First-principles data

According to GGA-PBE, NbW2Mo in #44 has a DOS near E_F (about ±0.2 eV) of 0.425 states/eV per atom and an average Fermi velocity of 7.467 10⁵ m/s. At the HSE06 hybrid DFT level, the (11-20) surface of Ge3Si in P3m1 (7.9 Å film, hydrogen-capped) shows a calculated energy gap of 2.1 eV. At the PET-OMat-S (machine-learned potential) level, the Al_Si defect (site 4 of 10) in Ge2Si5 in #160 (1 out of 30) shows a substitutional energy of 0.5 eV. According to r2SCAN+D3(BJ), AgP2BiSe6 in #148 has a unit cell dimension a of 6.662 angstrom and a unit-cell parameter c of 39.96 angstrom. Experimentally, AgP2BiSe6 (R-3) has a = 6.652, c = 39.615 Å (293 K, diffraction).